First-principles data

- hexagonal WNbGe$_{2}$ (tungsten niobium germanide) [P-6m2, no. 187]: DFT (LDA) formation enthalpy -0.09 eV per atom
- Na2LiBrI2 [Cmcm]: hybrid DFT (HSE06) (remark: doubtful: it includes the strain energy of another functional's geometry) ΔE$_{mix}$ vs. I4/mmm Na$_{3}$BrI$_{2}$ and I4/mmm Li$_{3}$BrI$_{2}$ 9.078 meV/atom
- defect chalcopyrite Ga$_{2}$CdS$_{4}$: PET-OMAD-S (machine-learned potential) second-order elastic constant C$_{44}$ 32.28 GPa, Poisson's ratio (Voigt–Reuss–Hill average) 0.262, speed of sound (longitudinal, polycrystalline) 4.147 km/s, transverse acoustic velocity v$_{T}$ in polycrystalline form 2.354 km/s, Θ$_{D}$ (elastic) 277.2 K; vs experimental value: Ga2CdS4 (phase not stated): Debye temperature 394 K (100 K, calorimetric, effective value from heat capacity at the stated temperature)
- triclinic AlGa$_{3}$In$_{2}$P$_{2}$As$_{4}$ [P1, no. 1]: DFT (r2SCAN) directional harmonic mean hole mass ⟨1/m$_{h}$*⟩⁻¹ 0.207 m₀, maximum zone-centre phonon frequency ω$_{max}$ of the modelled cell 394.5 cm-1, ΔE$_{mix}$ vs. R3 Ga$_{5}$AlP$_{2}$As$_{4}$ and R3 In$_{5}$AlP$_{2}$As$_{4}$ 12.89 meV/atom
- tetragonal intermetallic ZrCuAl$_{5}$ [P4/mmm, no. 123]: PBEsol+SOC density of states within about 0.2 eV of the Fermi energy 0.523 states/eV per atom
- rhombohedral MgCN$_{2}$ [R-3m, no. 166], (11-20) plane strained biaxially by +1%: hybrid DFT (HSE06) calculated minimum direct band gap 5.910 eV
- monoclinic SbNO [Cc, no. 9], (001) plane strained biaxially by +1%: BEEF-vdW minimum optical phonon frequency ω$_{min}$ at the Γ point (imaginary modes negative) 126.0 cm-1
- Ta3InC [Cmcm]: DFT (r2SCAN) (remark: doubtful: two programs disagree under PBEsol) calculated density 13.87 g/cc
- PtPdSe4 [C2/m], -0.75% biaxial strain in the (100) plane: r²SCAN+D3(BJ) length of lattice vector a 11.98 Å, b-axis lattice constant 3.716 Å, c 6.435 Å, calculated density 8.473 g/cc, avg. NN distance r$_{NN}$ 2.507 Å, shortest bond length from Pt to its first coordination sphere 2.503 Å
- rhombohedral RbIO$_{3}$ [R3c, no. 161]: DFT (r2SCAN) ε$_{∞}$ (isotropic average) 3.317, n$_{∞}$ (orientational average) 1.821, birefringence (n$_{e}$ − n$_{o}$) -0.133
- tetragonal intermetallic SrMgZnGa$_{2}$ [I-4m2, no. 119], (110) plane strained biaxially by -0.75%: mBEEF V/N 21.7 Å³/atom
- orthorhombic Y$_{2}$ZrScP$_{2}$ (yttrium zirconium scandium phosphide) [Immm, no. 71], (001) plane strained biaxially by +0.8%: PET-OMAD-S (machine-learned potential) minimum optical phonon frequency ω$_{min}$ at the Γ point (imaginary modes negative) 131.4 cm-1
- Pt2B [Pnnm]: r²SCAN-L density of states within about 0.4 eV of the Fermi energy 0.286 states/eV per atom
- hcp Zn [P63/mmc], started as Cmcm: MS1 density of states within about 0.2 eV of the Fermi energy 0.180 states/eV per atom, average v$_{F}$ 15.10 10⁵ m/s, energy relative to hcp 0.00 meV/atom
- tetragonal RbAlTe$_{2}$ (rubidium aluminum telluride) [I4/mcm, no. 140]: PET-MAD-S 1.6 (machine-learned potential) formation enthalpy -0.99 eV per atom
- monoclinic HfZrZnN (hafnium zirconium zinc nitride) [C2/m, no. 12]: hybrid DFT (HSE06) formation enthalpy -1.03 eV per atom
- rhombohedral Bi$_{2}$Au$_{3}$NaKCs [R3m, no. 160]: hybrid DFT (HSE06) calculated VBM–CBM gap 1.20 eV
- monoclinic Ag$_{3}$CuBr$_{4}$Cl$_{4}$ [C2/m, no. 12]: DFT (LDA) (remark: doubtful) V/N 22.6 Å³/atom
- tetragonal intermetallic HfIr$_{2}$Cu [P4/mmm, no. 123]: MACE-MPA-0 (machine-learned potential) Voigt–Reuss–Hill shear modulus 116.8 GPa, Young's modulus (Voigt–Reuss–Hill average) 303.1 GPa, second-order elastic constant C$_{11}$ 387.3 GPa, second-order elastic constant C$_{12}$ 168.1 GPa, second-order elastic constant C$_{13}$ 205.7 GPa, second-order elastic constant C$_{33}$ 316.0 GPa
- rocksalt HfC: LDA+SOC density of states within about 0.2 eV of the Fermi energy 0.140 states/eV per atom
- Rb2Na2HfS4 [C222]: TPSS (remark: doubtful: it includes the strain energy of another functional's geometry) formation enthalpy -1.36 eV per atom
- triclinic Sn$_{2}$Pb$_{2}$Ca$_{3}$SrO$_{12}$ [P1, no. 1]: DFT-PBEsol static dielectric constant κ 24.9
- trigonal Hf$_{2}$SnPtSe$_{8}$ (hafnium tin platinum selenide) [P3m1, no. 156]: r²SCAN+rVV10 calculated VBM–CBM gap 0.39 eV
- orthorhombic Co$_{2}$N (cobalt nitride) [Pnnm, no. 58]: r²SCAN+rVV10 V/N 8.8 Å³/atom; vs experimental value: volume 9.52 Å³/atom (diffraction)